Simulation summary

PBEsol predicts that CdMgSSe (P3m1) has a mean electron mass of 0.16 electron masses.
rSCAN gives strontium calcium hafnium oxide (SrCaHf2O6) (P4/mmm) (remark: doubtful) a hole mass (harmonic mean over directions) of 1.266 m_e.
PBEsol predicts that scandium gallium nitride (ScGa2N3) (P3m1) has a density of 5.087 g/cm³, a mean distance to the nearest neighbour of 1.969 Å, a lattice constant a of 3.259 Å, a lattice constant c of 8.037 Å and a mean distance from the Ga site to its 4 nearest neighbours of 1.974 Å.
HSE06 gives InAlSb2 (P3m1) a calculated smallest direct gap of 0.939 eV.
LDA predicts that KMnCO3F (P-6m2) (remark: not the ground state) has a largest spin moment on one atom of 4.508 μB.
PBEsol predicts that magnesium copper oxide (Mg3Cu2O5) (R-3m) has a calculated band gap of 0.0 eV.
LDA gives Ge3Si3N8 (Pm) a calculated smallest direct gap of 3.474 eV.
LDA gives ScGe2SbTe5 (P3m1) a mean electron mass of 0.26 electron masses.
PET-OMAD-S (machine-learned potential) gives Pb2ZnS2Te (I4mm) a volume of 27 Å³ per atom.
PET-OMat-S+D3(BJ) (machine-learned potential) predicts that Ga4TeSe2S (P3m1) has a shear modulus (Hill average) of 17.45 GPa, a Young's modulus (Hill average) of 43.97 GPa, an elastic constant C11 of 86.09 GPa, an elastic constant C12 of 23.18 GPa, an elastic constant C13 of 10.09 GPa and an elastic constant C33 of 39.52 GPa.
PBEsol predicts that indium scandium aluminum nitride (InSc5Al2N8) (I-4m2) has a volume of 13 Å³ per atom.
LDA predicts that VPt2Si3 (Pmc21) has a density of states within about 0.4 eV of the Fermi level of 0.322 states/eV per atom.
PBEsol predicts that zirconium oxide (ZrO2) (I41/amd) (on the lattice of TiO2) (remark: doubtful) has a hole mass (harmonic mean over directions) of 0.925 m_e.
PBE0 predicts that potassium nickel fluoride (K2NiF4) (I4/mmm) has a largest spin moment on one atom of 1.774 μB. In experiments on K2NiF4 (I4/mmm), the ordered moment is 2 μB (K2NiF4 type, for Ni).
LDA+U predicts that tetragonal rutile SnO2 has a calculated smallest direct gap of 0.910 eV. When SnO2 (P42/mnm) is measured, the band gap is 3.5 eV (n-type electrode).
SevenNet-0 (machine-learned potential) gives rutile TaO2 a lowest optical phonon at the zone centre (negative if imaginary) of 56.79 cm⁻¹.
PBEsol predicts that Hf2TiO6 (I4/mmm) (at 12 GPa) has a change in volume of -4.019 %.
PBE gives manganese gallium boride (Mn5Ga3B) (P63/mcm) an energy of formation of -0.1 eV per atom.
PBE predicts that titanium palladium silicide (Ti2PdSi3) (C222) has a volume of 15 Å³ per atom.
LDA predicts that beta-MgCl2 (P-3m1) (+0.5% biaxial strain in the (0001) plane) has a lowest optical phonon at the zone centre (negative if imaginary) of 164.4 cm⁻¹.
LDA gives hafnium zirconium titanium nitride (HfZrTiN3) (P3m1) (+1% uniaxial strain along [0001]) a density of states within about 0.2 eV of the Fermi level of 0.336 states/eV per atom.
PBEsol gives ordered Hf0.5Ti0.5O2 (P21) (-1.5% biaxial strain in the (001) plane) a lattice constant a of 4.859 Å, a lattice constant b of 4.949 Å, a lattice constant c of 5.163 Å, a density of 7.861 g/cm³, a mean distance to the nearest neighbour of 1.971 Å and a shortest distance from Hf to its first shell of neighbours of 2.005 Å. Experiment gives unstrained Hf0.5Ti0.5O2 (Pbcn) a density of 7.21 g/cm³.
PBEsol predicts that sodium zinc oxide (NaZnO4) (P2/m) (+0.75% uniaxial strain along [010]) has a lattice constant a of 3.942 Å, a lattice constant b of 3.191 Å, a lattice constant c of 5.121 Å, a density of 3.931 g/cm³, a mean distance to the nearest neighbour of 1.669 Å and a shortest distance from Zn to its first shell of neighbours of 2.094 Å.
PBE gives cadmium manganese zinc telluride (CdMn2ZnTe4) (Cm) (-2% biaxial strain in the (001) plane) a largest spin moment on one atom of 4.784 μB.
r2SCAN gives ordered Ge0.75Si0.25 (P-4m2) (-1% uniaxial strain along [001]) (remark: without LO-TO splitting) a top optical phonon of 406 cm⁻¹.
LDA predicts that palladium cobalt germanide (PdCoGe2) (Pmn21) has a density of states within about 0.2 eV of the Fermi level of 0.386 states/eV per atom.
revPBE predicts that intermetallic CoFe (P21/m) has a net moment of 2.1 μB per atom. Experiment gives CoFe (CsCl type (B2), Pm-3m) a saturation moment per atom of 2.35 μB (atomically ordered).
r2SCAN+rVV10 gives B6P3AsSb2 (Pm) a calculated band gap of 0.6 eV.
SevenNet-0 (machine-learned potential) gives Ta2O5 (Pbam) an energy of formation of -2.8 eV per atom. In experiments on Ta2O5 (phase not stated), the formation enthalpy is -488.8 kcal/mol (298 K, combustion calorimetry).
PBE gives SiC (P3m1) (+0.75% biaxial strain in the (0001) plane) a volume of 11 Å³ per atom. When unstrained SiC (27-layer polytype, R3m) is measured, the volume is 10.34 Å³/atom (diffraction).
PBEsol gives rock-salt GeC a calculated band gap of 0.0 eV.
PBEsol predicts that Mg4H7F (Amm2) has a lattice constant a of 6.028 Å, a lattice constant b of 6.331 Å, a lattice constant c of 6.395 Å, a density of 1.677 g/cm³, a mean distance to the nearest neighbour of 1.932 Å and a shortest distance from H to its first shell of neighbours of 1.909 Å.